First-principles data

r²SCAN predicts that Zr9C (P63/mmc) has a calculated density of 6.37 g/cc, an energy above the convex hull of competing phases of 24 meV/atom, a cohesive energy (E_coh) of 6.08 eV atom⁻¹ and a DOS at the Fermi level of 0.63 per eV per atom.
r²SCAN gives B3LuO6 (Ibam) a cell volume per atom of 9.5 Å^3/atom.
r²SCAN predicts that ordered Zr2Ta0.5Nb0.5N3 (P-62m) has a cell volume per atom of 12.7 Å^3/atom.
r²SCAN+rVV10 predicts that FeIn2Se3S (P-1) has a cell volume per atom of 24.2 Å^3/atom.
r²SCAN gives BaCr2Te4 (P-1) an E_f of -0.91 eV atom⁻¹.
r²SCAN predicts that Ni2Pd3Cu (C2/m) has an E_f of -0.01 eV atom⁻¹.
r²SCAN gives CoMnTi2 (Fm-3m) a K_0 of 186 GPa.
HSE06 predicts that B4O7Sr (Pmn21) has a calculated bandgap energy of 9.19 eV. Experiment gives it an optical gap of 10.33 eV (orthorhombic Pmn21, optical absorption edge).
r²SCAN+U predicts that Cu2O4Si (I41/amd) has a K_0 of 115 GPa.
r²SCAN predicts that AgCMo6 (P4mm) has a calculated density of 9.90 g/cc, an energy above the convex hull of competing phases of 110 meV/atom, a cohesive energy (E_coh) of 5.47 eV atom⁻¹ and a DOS at the Fermi level of 0.54 per eV per atom.
r²SCAN predicts that the (312) BNi2 surface (I4/mcm) (spin-paired calculation) has a WF of 5.10 eV.
r²SCAN+U gives CeO4Tm2 (R-3m) a calculated density of 9.31 g/cc, an energy above the convex hull of competing phases of 107 meV/atom and a DOS at the Fermi level of 0.23 per eV per atom.
r²SCAN+rVV10 predicts that BiCo2Se5Y (C2) has a magnetic moment of 0.00 μ_B/atom.
r²SCAN+rVV10 gives Ca2SnI3 (R-3m) a first-step mass loss due to I release of 21.9 %.
r²SCAN gives CrLu3Pr3SbTe (P-62m) (remark: 4f moments left out) a magnetic moment of 0.00 μ_B/atom.
a test of r²SCAN+U's magnetic order (no splitting calculated) predicts that O5SnV2 (C2/c) (remark: not an altermagnet) has a HSE06 mean altermagnetic band splitting of 0.000 eV.
r²SCAN gives ordered Ge0.4Si0.6Se (P-1) an E_f of -0.35 eV atom⁻¹.
r²SCAN+rVV10 gives GeS4Ta (P3m1) a cell volume per atom of 19.7 Å^3/atom.
r²SCAN predicts that Ga2B (P-1) has a calculated density of 5.23 g/cc, an energy above the convex hull of competing phases of 86 meV/atom, a cohesive energy (E_coh) of 3.87 eV atom⁻¹ and a DOS at the Fermi level of 0.19 per eV per atom.
r²SCAN predicts that Li2N6Ti3V (C2/m) (remark: the magnetic order is undecided) has a site magnetic moment (max.) of 0.26 μB, a volume magnetization μ_0M of 0.00 T, an abs((N_↑ − N_↓)/(N_↑ + N_↓)) at E_F of 0.00 % and an E(lowest non-FM order) − E(FM) of -2 meV per magnetic atom.
r²SCAN predicts that the (10-11) GaN3Zn3 surface (R3m) has a surface energy γ of 1.29 J/m^2.
r²SCAN predicts that Ca2TaWO6 (P21/c) has a cell volume per atom of 12.1 Å^3/atom.
r²SCAN+rVV10 gives N4Sc2SeSi2 (Pmn21) a calculated min. direct gap of 1.85 eV.
r²SCAN+U predicts that CrO6Sr2Ti (P4/mmm) has a site magnetic moment (max.) of 1.64 μB, a volume magnetization μ_0M of 0.00 T and an E(lowest non-FM order) − E(FM) of -14 meV per magnetic atom.
r²SCAN+rVV10 gives LaTiVO6 (P-1) a cell volume per atom of 13.9 Å^3/atom.
r²SCAN gives AlFeNiTi (F-43m) an E_f of -0.48 eV atom⁻¹.
r²SCAN predicts that the (21-31) HfTi2 surface (P6/mmm) has a surface energy γ of 2.18 J/m^2.
r²SCAN predicts that AsFe2Ti (I4/mmm) has a modulus of rigidity (G) of 86 GPa and an elastic modulus of 222 GPa.
r²SCAN predicts that AlMnNi (I4mm) has a noncollinear (NCL) energy gain ΔE vs. the lowest collinear (CL) state of 16.7 meV per magnetic atom, an energy lowering due to spin noncollinearity with the structure frozen of 14.8 meV per magnetic atom, a stabilisation energy of non-coplanar magnetic order with respect to the lowest-energy planar or collinear order of 0.0 meV per magnetic atom, an energy gain ΔE of the lowest spin order identified, collinear or noncollinear, vs. the candidate's own order of 16.7 meV per magnetic atom, a spin-spin angle θ_ij of the nearest noncollinear pair of 75 ° and a net magnetisation per magnetic atom with non-collinear spins allowed of 0.00 μB.
r²SCAN+rVV10 gives CuNiCoSnS4 (Cm) a calculated density of 5.32 g/cc, an energy above the convex hull of competing phases of 90 meV/atom, a cohesive energy (E_coh) of 4.14 eV atom⁻¹ and a DOS at the Fermi level of 0.29 per eV per atom.
r²SCAN predicts that the (14-50) surface of Ba6SrI14 (R-3) has a surface energy γ of 0.20 J/m^2.
r²SCAN gives BIn6 (Imm2) a cell volume per atom of 24.0 Å^3/atom.